Computed values

cubic Cs$_2$LiOsC$_6$N$_6$ (Fm-3m, no. 225) by HSE12 -> net magnetization 0.06 μB/atom
Au2ZnGeS4 (Pmn21) by r2SCAN -> a-axis length 7.530 Å, unit-cell parameter b 7.157 Å, lattice parameter c 6.482 Å, ρ$_{calc}$ 6.276 g/cc, average nearest-neighbor distance 2.276 Å
rhombohedral Cs$_3$Rb$_2$CuBiSb (R3m, no. 160) by PBEsol -> direction-averaged hole mass m$_h$ (harmonic mean) 0.971 mₑ
tetragonal intermetallic MnCoLi$_2$ (P4/mmm, no. 123) by HSE06 (remark: doubtful) -> volume per atom 15.1 A^3/atom
tetragonal CuGa$_2$AsSe$_2$ (I-4m2, no. 119) by PET-MAD-S 1.6 (machine-learned potential) -> G$_H$ 31.85 GPa, E$_{Hill}$ 81.80 GPa, c$_{11}$ 112.6 GPa, c$_{12}$ 26.58 GPa, c$_{13}$ 49.38 GPa, c$_{33}$ 92.25 GPa
trigonal Eu$_2$H$_3$Cl (P-3m1, no. 164), +2.4% (0001) biaxial strain by GAM -> theoretical band gap E$_g$ 1.06 eV
GeClBr (C2/m), at 4 GPa by GLLB-SC -> average electron effective mass 0.48 mₑ
trigonal Hf$_2$Zr$_3$N$_4$ (hafnium zirconium nitride) (P-3m1, no. 164), P = 3 GPa by r2SCAN -> volume per atom 13.0 A^3/atom
orthorhombic TaNb$_3$S$_8$ (tantalum niobium sulfide) (Imm2, no. 44), P = 4.5 GPa by rev-vdW-DF2 -> volume per atom 17.5 A^3/atom
orthorhombic intermetallic Co$_4$RhNiAl$_6$ (Imm2, no. 44), -1% [001] uniaxial strain by PBEsol -> net magnetization 0.06 μB/atom
cubic Ti (Pm-3n, no. 223) by HSE06 -> volume per atom 18.0 A^3/atom [experimental value: Ti (P63/mmc): volume = 17.64 Å³/atom (diffraction)]
orthorhombic Pb$_2$CdSnTe$_4$ (lead cadmium tin telluride) (Imma, no. 74), Imma ordered phase, 46% dissimilar pairs by PBEsol -> relative energy E$_{rel}$ (reference: Cmmm ordering) -13.75 meV atom⁻¹
Ag2CuAl2 (I4mm) by vdW-DF3-opt1 -> near-Fermi-level density of states (DOS, window half-width ≈ 0.2 eV) 0.295 states/eV per atom
tetragonal La$_2$YO$_2$ (lanthanum yttrium oxide) (I4/mmm, no. 139), +3.6% [100] uniaxial strain by r2SCAN -> theoretical band gap E$_g$ 0.00 eV
MoWIr₄Ga₂ (P4/mmm) by r2SCAN -> a-axis length 4.011 Å, lattice parameter c 7.139 Å, ρ$_{calc}$ 17.17 g/cc, average nearest-neighbor distance 2.658 Å
tetragonal CoZrF$_6$ (cobalt zirconium fluoride) (I4/m, no. 87) by HSE06 -> theoretical band gap E$_g$ 4.38 eV
Ti3In2 (R-3m) by r2SCAN -> a-axis length 4.683 Å, lattice parameter c 14.98 Å, ρ$_{calc}$ 6.533 g/cc, average nearest-neighbor distance 2.872 Å
trigonal Nb$_2$W$_2$S$_7$Se (P3m1, no. 156), shear strain of +1.8% between the [1-100] and [0001] directions by LDA -> near-Fermi-level density of states (DOS, window half-width ≈ 0.4 eV) 0.379 states/eV per atom
θ-Ni$_2$Si (P6$_3$/mmc, no. 194) by PBEsol -> near-Fermi-level density of states (DOS, window half-width ≈ 0.2 eV) 0.557 states/eV per atom
orthorhombic Fr$_8$Pd$_4$SbAs$_3$ (Imm2, no. 44) by r2SCAN -> theoretical band gap E$_g$ 0.00 eV
tetragonal intermetallic FePt$_2$Ni (I4/mmm, no. 139) by TM (remark: doubtful: it includes the strain energy of another functional's geometry) -> formation energy per atom -0.20 eV atom⁻¹
cubic BaCaTaNbO$_6$ (F-43m, no. 216), cell parameters taken from BaSrTaNbO$_6$ by HISS+SOC -> theoretical band gap E$_g$ 0.00 eV
ZrCu3S4 (P-43m), -1.5% biaxial strain in the (001) plane, other dimensions held by PBEsol -> theoretical band gap E$_g$ 0.00 eV
tetragonal Cd$_2$SnGeAs$_4$ (I-42m, no. 121), shear strain of +4.5% between the [110] and [001] directions by LDA -> near-Fermi-level density of states (DOS, window half-width ≈ 0.2 eV) 0.124 states/eV per atom
ilmenite-type MgGeO$_3$ (R-3, no. 148), -0.5% [1-100] uniaxial strain by HSE06 -> volume per atom 9.6 A^3/atom [experimental value: unstrained MgGeO3 (R-3): volume = 9.67 Å³/atom (diffraction)]
tetragonal intermetallic Co$_2$Pd$_2$Mn (I4mm, no. 107) by HISS -> theoretical band gap E$_g$ 0.00 eV
monoclinic KHSe (P2$_1$/m, no. 11) by HSE06 (remark: doubtful: it relaxed to a cell whose proportions differ from the given one's by over 8%) -> volume per atom 26.5 A^3/atom
monoclinic C$_7$H$_8$S (P2$_1$, no. 4), +3.6% (010) biaxial strain by rVV10 -> average electron effective mass 1.37 mₑ
TiMo6 (Fmmm) by PBEsol -> volume per atom 15.3 A^3/atom
monoclinic TiPtNi$_2$Si$_4$ (titanium platinum nickel silicide) (Pm, no. 6), -1% [001] uniaxial strain by LAK -> near-Fermi-level density of states (DOS, window half-width ≈ 0.2 eV) 0.494 states/eV per atom
monoclinic AuTlCl$_4$ (gold thallium chloride) (C2/m, no. 12) by r2SCAN+rVV10 -> formation energy per atom -0.75 eV atom⁻¹
MgFe2O3 (Immm), on the lattice of MgCu2O3 by PBEsol -> near-Fermi-level density of states (DOS, window half-width ≈ 0.4 eV) 0.494 states/eV per atom, spin polarisation of the electronic states near the Fermi level -79.06 %, largest local spin magnetic moment μ$_{spin}$ 3.564 μ_B